Crystal & Space group & System & Functional & Remark & Result & measured \\
\hline
titanium(IV) oxychloride (TiOCl2) & P6_3/mmc & - & the Bethe-Salpeter equation (on r2SCAN's bands) & - & BSE-calculated electron–hole binding energy of the lowest-lying spin-singlet exciton 0.588 eV; exciton singlet–triplet splitting 27.3 meV; lowest bright exciton oscillator strength for optimally polarised light 0.3 per nm³; total oscillator strength f_tot of the first bright exciton 0.22 per nm³; splitting between the lowest singlet and the first non-dark singlet 277 meV; energy of the first bright exciton relative to the lowest singlet exciton 277 meV & - \\
graftonite Fe3(PO4)2 & P21/c & - & r2SCAN+U & - & modulus of rigidity 35 GPa; Young's modulus 94 GPa & - \\
BaGa(BO3)F2 & P63/m & - & DFT (r2SCAN) & - & mean atomic volume 12.4 Å³ per atom & volume 12.54 Å³/atom (diffraction) \\
Rb4FeCrO8 & Cm & - & r2SCAN+U & - & incompressibility 29 GPa & - \\
RbTeO3 & C2/c & - & DFT (r2SCAN) & - & formation energy per atom -1.31 eV/atom & - \\
Zr3W2N8 & Cmce & - & DFT (r2SCAN) & - & formation energy per atom -1.12 eV/atom & - \\
Cs2TlSc(BO3)2 & P2_1 & - & DFT (r2SCAN) & - & formation energy per atom -2.48 eV/atom & - \\
Li2Ag4Te2Se & P-3m1 & - & r2SCAN+D4 & - & density 6.27 g cm⁻³ & - \\
ordered GaSb0.5As0.5 & Pmn2_1 & - & r2SCAN+rVV10 & - & density 5.51 g cm⁻³; decomposition energy (negative if stable) 22 meV atom⁻¹; crystal binding energy relative to isolated atoms 3.28 eV/atom & - \\
Ag2SiTe2Se & Cmc2_1 & - & r2SCAN+rVV10 & - & mean atomic volume 27.9 Å³ per atom & - \\
CaSn3 & Pm-3m & - & DFT (r2SCAN) & - & formation energy per atom -0.36 eV/atom & formation enthalpy -179.9 kJ/mol (powder, 298 K, experimental value quoted from Kubaschewski and Villa) \\
calcium tetraboride (CaB4) & Pnma & - & r2SCANh & - & mean atomic volume 9.8 Å³ per atom & - \\
chalcopyrite CuInSe2 & I-42d & - & hybrid DFT (HSE06) & - & theoretical minimum direct band gap 0.75 eV & band gap 1.04 eV (298 K) \\
Sc2NiCu & Fm-3m & - & DFT (r2SCAN) & - & phonon-limited resistivity at 300 K along the most conductive direction (r2SCAN) 16.39 μΩ·cm; resistivity ratio of the least conductive to the most conductive direction at the r2SCAN level 1.00; phonon-limited resistivity at 77 K from the Ziman formula (r2SCAN) 2.96 μΩ·cm; phonon-limited (1/ρ)(dρ/dT) at T = 300 K from r2SCAN 0.355 % per K; Drude relaxation time at 300 K (r2SCAN) 9.2 fs; plasma energy ħω_p (r2SCAN) 5.69 eV & - \\
CaCdZnAs2 & P2_1/m & temperature: 300 & Boltzmann equation in PET-MAD, on a structure that the potential relaxed and DFT didn't & - & coherence fraction κC/κL at 300 K (MLIP, BTE) 8.82 %; fractional four-phonon scattering rate Γ4/Γ_tot of heat-carrying phonons at 300 K from the Boltzmann transport equation (BTE) using an ML interatomic potential 5.6 %; Λ at κ_cum/κL = 0.5 (MLP-based phonon BTE, 300 K) 32.9 nm; κph(300 K) along a from Boltzmann transport with a machine-learned force field 2.30 W/(m·K); κL along b at 300 K (BTE, MLIP) 2.55 W/(m·K); lattice thermal conductivity along [001] at 300 K obtained by solving the BTE with MLIP force constants 1.93 W/(m·K) & - \\
MoOs4B5 & P-6m2 & (10-12) surface & DFT (r2SCAN) & - & E_surf 3.34 J/m2 & - \\
Ca2FeOsO6 & Cm & - & r2SCAN+U & - & net magnetic moment μ 0.00 Bohr magnetons per atom & - \\
LiLu2O2(BO3) & Pbam & - & hybrid DFT (HSE06) & - & net magnetic moment μ 0.00 Bohr magnetons per atom & - \\
ZnIn3Pb3 & P4/nmm & - & DFT (r2SCAN) & - & net magnetic moment μ 0.00 Bohr magnetons per atom & - \\
SrCuBS4 & P4_2/mnm & - & harmonic phonons in HSE06 (as a correction to r2SCAN's) & - & average phonon frequency (HSE06) 280 1/cm; vibrational zero-point energy (ZPE) with the HSE06 hybrid functional 52.0 meV atom⁻¹; HSE06 frequency of the lowest cell-doubling zone-boundary mode (imaginary modes shown as negative) 27 1/cm; HSE06 maximum phonon frequency ω_max 762 1/cm; rms vibrational amplitude of copper along a single axis at 0 K with the HSE06 hybrid functional 0.0468 angstrom; Cu mean force constant ⟨F⟩ from HSE06 240 N/m & - \\
CsMnGaF7 & C2 & temperature: 300 & r2SCAN+U & without scattering by spins & maximum directional κL at 300 K from the r2SCAN+U phonon Boltzmann transport equation 1.70 W/(m·K); average κL at 300 K without isotope scattering (r2SCAN+U, phonon BTE) 1.34 W/(m·K); a-axis lattice thermal conductivity κ_lat at 300 K (r2SCAN+U, phonon BTE) 1.65 W/(m·K); lattice contribution to the thermal conductivity along b at 300 K (Peierls–Boltzmann equation, r2SCAN with a Hubbard U correction) 0.71 W/(m·K); r²SCAN+U Boltzmann transport lattice thermal conductivity κ_lat along [001] at 300 K 1.70 W/(m·K) & - \\
PrHf2F11 & Ibam & - & hybrid DFT (HSE06) & 4f levels left out & theoretical minimum direct band gap 9.00 eV & - \\
ordered In0.75Ga0.25Se0.125S0.875 & P1 & - & r2SCAN+rVV10 & - & theoretical band gap 1.73 eV & - \\
NaSc3S4 & P6_3mc & - & r2SCAN+rVV10 & - & formation energy per atom -2.08 eV/atom & - \\